First-principles data

compound & space group & case & method & remark & result & experiment \\
\hline
monoclinic Sc$_{4}$SbBi$_{3}$ & P2/c, no. 13 & (110) surface, thickness t = 10.6 Å & r2SCAN+SOC & - & N(E) within ~0.2 eV of E$_{F}$ 0.168 states/eV per atom & - \\
GdAgSi & P-62m & (10-10) surface, 18.1 Å film & HSE06 & - & N(E) within ~0.2 eV of E$_{F}$ 0.126 states/eV per atom; spin polarization P close to the Fermi level 33.59 %; maximum local spin moment 7.107 Bohr magnetons & - \\
trigonal NiCuSb$_{2}$ & P$\bar{3}$m1, no. 164 & (10$\bar{1}$0) surface, thickness t = 10.5 Å & r2SCAN & - & N(E) within ~0.2 eV of E$_{F}$ 0.432 states/eV per atom & - \\
tetragonal Ag$_{3}$Cu$_{2}$ & P4/mmm, no. 123 & - & PBEsol & - & N(E) within ~0.2 eV of E$_{F}$ 0.293 states/eV per atom & - \\
orthorhombic TiV$_{2}$WN$_{2}$ & Imm2, no. 44 & (100) surface, thickness t = 7.9 Å & HSE12 & - & N(E) within ~0.2 eV of E$_{F}$ 0.295 states/eV per atom & - \\
orthorhombic Pd$_{2}$Ge$_{3}$ & Pnma, no. 62 & (001) surface, thickness t = 6.3 Å & r2SCAN+SOC & - & N(E) within ~0.2 eV of E$_{F}$ 0.451 states/eV per atom & - \\
rhombohedral Ba$_{2}$Pd$_{6}$GaAs & R$\bar{3}$m, no. 166 & (11$\bar{2}$0) surface, thickness t = 9.9 Å & HISS & - & N(E) within ~0.2 eV of E$_{F}$ 0.240 states/eV per atom & - \\
tetragonal IrPt & I4$_{1}$/amd, no. 141 & - & HSE06 & - & N(E) within ~0.2 eV of E$_{F}$ 0.812 states/eV per atom; avg. Fermi velocity v$_{F}$ 5.733 10⁵ m/s & - \\
monoclinic InAuAs$_{2}$ & C2/m, no. 12 & (010) surface, thickness t = 7.4 Å & optB86b-vdW & - & N(E) within ~0.2 eV of E$_{F}$ 0.447 states/eV per atom & - \\
half-Heusler TmNiSb & - & (110) surface, thickness t = 4.4 Å & PBEsol & - & N(E) within ~0.2 eV of E$_{F}$ 3.501 states/eV per atom; spin polarization P close to the Fermi level -79.46 %; maximum local spin moment 1.334 Bohr magnetons & - \\
hexagonal MgRh$_{2}$ & P6$_{3}$/mmc, no. 194 & (10$\bar{1}$0) surface, thickness t = 4.4 Å & HSE06 & - & N(E) within ~0.2 eV of E$_{F}$ 0.603 states/eV per atom & - \\
ScZrRuGa & P4mm & - & HSE06 & - & N(E) within ~0.2 eV of E$_{F}$ 0.201 states/eV per atom; avg. Fermi velocity v$_{F}$ 4.225 10⁵ m/s & - \\
Zr4PtAg & P4/mmm & - & MS-PBEl & - & N(E) within ~0.2 eV of E$_{F}$ 0.533 states/eV per atom & - \\
hexagonal La$_{2}$AgSi$_{3}$ & P$\bar{6}$m2, no. 187 & (11$\bar{2}$0) surface, thickness t = 8.4 Å & HSE06 & doubtful & N(E) within ~0.2 eV of E$_{F}$ 0.493 states/eV per atom & - \\
tetragonal LaAg$_{2}$Zn$_{2}$ & I4/mmm, no. 139 & (100) surface, thickness t = 4.3 Å & HSE06 & - & N(E) within ~0.2 eV of E$_{F}$ 0.701 states/eV per atom & - \\
tetragonal Pu$_{2}$Rh$_{2}$In & P4/mbm, no. 127 & - & LDA & - & N(E) within ~0.2 eV of E$_{F}$ 2.708 states/eV per atom; spin polarization P close to the Fermi level 80.13 %; maximum local spin moment 4.449 Bohr magnetons & - \\
Rh3Ga2Al2 & R-3m & (0001) surface, 20.2 Å film & LDA & - & N(E) within ~0.2 eV of E$_{F}$ 0.487 states/eV per atom & - \\
tetragonal SrPd$_{4}$Si$_{4}$ & I4/m, no. 87 & (100) surface, thickness t = 8.3 Å & mBEEF & - & N(E) within ~0.2 eV of E$_{F}$ 0.256 states/eV per atom & - \\
Cr2As & P4/nmm & (100) surface, 8.7 Å film & LDA & doubtful & N(E) within ~0.2 eV of E$_{F}$ 1.122 states/eV per atom; spin polarization P close to the Fermi level 8.87 %; maximum local spin moment 2.604 Bohr magnetons & - \\
orthorhombic TiVO$_{4}$ & Pmma, no. 51 & (100) surface, thickness t = 7.6 Å & r2SCAN & - & N(E) within ~0.2 eV of E$_{F}$ 0.152 states/eV per atom; spin polarization P close to the Fermi level 99.99 % & - \\
NbW & Cmmm & (010) surface, 4.5 Å film & LDA+SOC & - & N(E) within ~0.2 eV of E$_{F}$ 1.163 states/eV per atom & - \\
hexagonal Mg$_{3}$RhPt$_{2}$In$_{3}$ & P$\bar{6}$2m, no. 189 & (10$\bar{1}$0) surface, thickness t = 6.7 Å & HSE06 & - & N(E) within ~0.2 eV of E$_{F}$ 0.406 states/eV per atom & - \\
tetragonal LaCuAuGe$_{2}$ & I$\bar{4}$m2, no. 119 & (100) surface, thickness t = 8.5 Å & PBEsol & - & N(E) within ~0.2 eV of E$_{F}$ 0.445 states/eV per atom & - \\
tetragonal Ag$_{3}$Cu & P4/nmm, no. 129 & (100) surface, thickness t = 7.1 Å & HSE06 & - & N(E) within ~0.2 eV of E$_{F}$ 0.230 states/eV per atom & - \\
monoclinic MoVS$_{3}$Se & Cm, no. 8 & free-standing 2D crystal, 1-layer-thick film & LDA & - & N(E) within ~0.2 eV of E$_{F}$ 0.586 states/eV per atom & - \\
tetragonal TaV$_{2}$Co$_{5}$ & I4/mmm, no. 139 & - & BEEF-vdW & - & N(E) within ~0.2 eV of E$_{F}$ 1.003 states/eV per atom & - \\
hexagonal iron germanide & - & - & r2SCAN & - & N(E) within ~0.2 eV of E$_{F}$ 0.552 states/eV per atom; spin polarization P close to the Fermi level -7.46 %; maximum local spin moment 2.139 Bohr magnetons & ordered moment = 1.6 μB (single crystal, for Fe, 4.2 K, single-crystal neutron diffraction) \\
orthorhombic Sc$_{3}$Rh & Pnma, no. 62 & (010) surface, thickness t = 8.4 Å & r2SCAN+SOC & - & N(E) within ~0.2 eV of E$_{F}$ 1.347 states/eV per atom & - \\
orthorhombic NbW$_{2}$Mo$_{4}$ & Fmmm, no. 69 & - & r2SCAN & - & N(E) within ~0.2 eV of E$_{F}$ 0.441 states/eV per atom & - \\
tetragonal dihafnium silicide (Hf$_{2}$Si) & I4/mcm, no. 140 & - & LDA & - & N(E) within ~0.2 eV of E$_{F}$ 0.423 states/eV per atom & - \\
orthorhombic nickel bismuthide (NiBi) & Cmcm, no. 63 & - & MS-PBEl & - & N(E) within ~0.2 eV of E$_{F}$ 0.613 states/eV per atom; avg. Fermi velocity v$_{F}$ 5.430 10⁵ m/s & - \\
cubic SrTl$_{3}$ & Pm$\bar{3}$m, no. 221 & (111) surface, thickness t = 11.3 Å & vdW-DF3-opt1 & doubtful: the cells may differ in a second way, such as a distortion that only some of them made, so their differences needn't come from the stated change & N(E) within ~0.2 eV of E$_{F}$ 0.836 states/eV per atom & - \\